First-principles data

With r²SCAN+rVV10, we obtain for Ba$_2$ClCsS$_4$Sn (I4/mcm, no. 140) a volume of 30 Å³/atom. In the lab, Ba2ClCsS4Sn (P21/c) shows a volume of 30.44 Å³/atom (153 K, diffraction).

Calculations on BrCsF$_2$Tl$_2$ (P6$_3$/mmc, no. 194) with HSE06 yield a calculated band gap of 3.6 eV.

With HSE06, we obtain for PbAu2S2 (P41212) a calculated least direct gap of 2.18 eV.

Calculations on AlCoO$_6$Pr$_2$ (P2/c, no. 13) with r2SCAN yield a density of 7.15 g/cm³ and an energy above competing phases of -5 meV/atom.

Calculations on O$_6$OsRuSr (P312, no. 149) with r2SCAN yield a density of 6.32 g/cm³, an energy above competing phases of -5 meV/atom and a cohesive energy of 5.38 eV/atom.

Calculations on LiO$_8$ScTi$_3$ (R3m, no. 160) with HSE06 yield a calculated band gap of 3.8 eV.

With HSE06, we obtain for ordered K$_{0.5}$Li$_{0.5}$I (I$\bar{4}$2d, no. 122) a calculated band gap of 4.4 eV.

Calculations on Be$_2$Ti (P6/mmm, no. 191) with PBE yield a formation energy of -0.1 eV/atom.

Calculations on Ni2CuGaGe (Pnma) (no spin) with r2SCAN yield a calculated band gap of 0.0 eV.

With r²SCANh, we obtain for orthorhombic LaScO3 (Pnma) a calculated least direct gap of 5.52 eV, a density of 5.81 g/cm³ and an energy above competing phases of -65 meV/atom. Experiment gives it a band gap of 6.0 eV (onset of optical conductivity) and a density of 5.786 g/cm³ (perovskite, from unit-cell volume).

Calculations on Cr$_3$CuO$_6$ (R3, no. 146) with r²SCAN+U yield a volume of 10 Å³/atom.

Calculations on Ga$_2$Ir$_3$Mn (P4/mmm, no. 123) with r2SCAN yield a calculated band gap of 0.0 eV.

Calculations on Rb3AlO3 (C2/m) with r²SCAN+rVV10 yield a density of 4.13 g/cm³, an energy above competing phases of -62 meV/atom and a cohesive energy of 4.28 eV/atom.

Calculations on LiMg2In (Fm-3m) with r2SCAN yield a density of 3.44 g/cm³, an energy above competing phases of 8 meV/atom, a cohesive energy of 2.06 eV/atom and a states at Fermi level of 0.25 per eV per atom.

Calculations on MnO$_2$Ra (Cmcm, no. 63) with r²SCAN+rVV10 yield a largest atomic moment of 2.53 μB, a magnetisation of 0.00 T, a size of the spin polarisation at Fermi level of 0.0 % and a lead of parallel spins over the best other order of -81.2 meV per magnetic atom.

With r²SCAN+U, we obtain for Cr$_2$LiO$_4$ (Imma, no. 74) a largest atomic moment of 2.37 μB, a magnetisation of 0.00 T and a lead of parallel spins over the best other order of -8 meV per magnetic atom.

With r2SCAN, we obtain for ordered LiMg$_{0.75}$Cd$_{0.25}$As (P$\bar{4}$3m, no. 215) a density of 3.59 g/cm³, an energy above competing phases of 1 meV/atom and a cohesive energy of 2.82 eV/atom.

Calculations on Cr$_5$MnS$_8$ (I$\bar{4}$m2, no. 119) with r2SCAN (remark: the magnetic order is undecided) yield a net magnetic moment of 0.8 μB/atom.

Calculations on AsTeY (P4/nmm, no. 129) with r²SCAN+rVV10 yield a formation energy of -1.3 eV/atom.

Calculations on Sr2CdGe (Fm-3m) with r2SCAN yield a shear modulus of 26 GPa and a Young's modulus of 63 GPa.

Calculations on stannite Cu2MnSnSe4 (I-42m) with PBE yield a largest atomic moment of 4.04 μB, a magnetisation of 0.00 T, a size of the spin polarisation at Fermi level of 0.0 % and a lead of parallel spins over the best other order of -8 meV per magnetic atom.

Calculations on Cl$_2$NiO$_8$ (R$\bar{3}$, no. 148) with r²SCAN+rVV10 yield a density of 3.16 g/cm³, an energy above competing phases of 164 meV/atom and a cohesive energy of 2.95 eV/atom.

With PBE, we obtain for B$_3$C$_2$Nb$_4$ (Cmcm, no. 63) a density of 7.39 g/cm³, an energy above competing phases of -14 meV/atom, a cohesive energy of 7.64 eV/atom and a states at Fermi level of 0.19 per eV per atom.

Calculations on Al$_3$C$_4$Zr$_2$ (P6$_3$/mmc, no. 194) with PBE yield a net magnetic moment of 0.0 μB/atom.